DFT results

formula; symmetry; case; theory; volume [Å³/atom]; experiment
tin disulfide; P42/nmc, no. 137; -; r²SCAN+D3(BJ); 26; -
TaRu5CoAl5; I-4m2, no. 119; -; DFT-r2SCAN; 13; -
C16H12Te2; P21/c, no. 14; -; HSE06+D3; 12; -
SrPbCu4O6; C2/m, no. 12; -3% uniaxial strain along [100]; GAM; 14; -
Cr6CoAl; P4/mmm, no. 123; -; SevenNet-l3i5 (machine-learned potential); 12; -
Ba2Ti2SnO8; C2/m; -; SevenNet-0 (machine-learned potential); 16; -
Ta2ReS2Se4; P3m1, no. 156; -; vdW-DF2; 24; -
RhCu7; Fm-3m; -1% biaxial strain in the (001) plane; DFT-PBEsol; 12; -
B2 cadmium oxide; -; at 3 GPa; PET-OMAD-S (machine-learned potential); 12; CdO (Fm-3m) at ambient pressure: volume = 12.94 Å³/atom (diffraction)
rock-salt zirconium nitride; Fm-3m, no. 225; -; DFT-r2SCAN; 12; volume = 11.99 Å³/atom (diffraction)
TiNiSi4; F222, no. 22; -; r²SCAN+rVV10; 13; -
Ni6SiGe; R-3m; -; DFT-PBEsol; 11; -